DFT results

DFT (r2SCAN) predicts that hexagonal antiperovskite Ba3SbN [P63/mmc] has an E_form of -1.09 eV/atom.

DFT (r2SCAN) gives tetraindium triselenide [Pnnm] an E_form of -0.57 eV/atom.

r2SCAN+rVV10 gives sodium indium selenide (NaInSe2) [R-3m] an E_form of -1.01 eV/atom.

r2SCANh gives Ag8Ge3SiSe4S8 [Cm] an E_form of -0.34 eV/atom.

DFT (r2SCAN) gives CuInSnS4 [Imma] an E_form of -0.59 eV/atom.

DFT (r2SCAN) gives barium titanium niobium oxide (Ba2Ti3Nb4O18) [P2_1/c] an E_form of -3.19 eV/atom.

DFT (r2SCAN) predicts that LiBa4Sb3O12 [Im-3m] has an E_form of -2.38 eV/atom.

hybrid DFT (HSE06) gives scandium indium oxide (ScInO3) [R3c] an E_form of -2.64 eV/atom.

DFT (r2SCAN) predicts that Hf6C2N3 [P-31m] has an E_form of -1.40 eV/atom.

r2SCANh predicts that TiBe16Ge7Si8P32 [I-4] has an E_form of -0.41 eV/atom.

DFT (r2SCAN) predicts that K2Au3Pb [Pmma] has an E_form of -0.35 eV/atom.

r2SCAN+rVV10 gives silver zinc indium telluride (AgZnInTe3) [I-42d] an E_form of -0.39 eV/atom.

r2SCAN+rVV10 gives BiCdO2Cl [P2_1/m] an E_form of -1.44 eV/atom.

DFT (r2SCAN) gives scandium manganese antimonide (Sc32MnSb31) [Im-3m] an E_form of -0.68 eV/atom.

DFT (r2SCAN) gives TiZnAl2 intermetallic [P4/mmm] an E_form of -0.42 eV/atom. In experiments on TiZnAl2 (alloy, Pm-3m), the formation enthalpy is -140 kJ/mol (300 K, direct drop calorimetry).

DFT (r2SCAN) gives silver indium gallium telluride (Ag2InGaTe4) [I-4] an E_form of -0.36 eV/atom.